When AlGaN2 in R-3m is calculated with B3LYP, the calculated E_gap is 4.03 eV.
When K2AgSbBr6 in Fm-3m (at 4 GPa) is calculated with GGA-PBEsol, the calculated E_gap is 0.32 eV.
We ran GGA-PBE on a sheet of HfSTe (+1% biaxial strain in its plane) (remark: doubtful: so small a gap may close between the k-points) and found that its calculated E_gap is 0.03 eV.
When Ge2N2O in Cmc21 is calculated with B3LYP, the calculated E_gap is 4.42 eV.
When ZrNF in F-43m (-0.5% uniaxial strain along [001]) is calculated with GGA-PBE, the calculated E_gap is 3.22 eV.
When NaMoSO in R3m (-1% biaxial strain in the (0001) plane) is calculated with r2SCAN+D3(BJ)-ATM, the calculated E_gap is 0.00 eV.
When LaLuO3 (Pnma) is measured, the optical gap is 5.6 eV (at an unstated temperature, on a single crystal). When LaLuO3 in P3m1 (+3% biaxial strain in the (0001) plane, other dimensions held) is calculated with GGA-PBEsol, the calculated E_gap is 3.73 eV.
We ran DFT-LDA on Ag2InSb in Pmma and found that its calculated E_gap is 0.00 eV.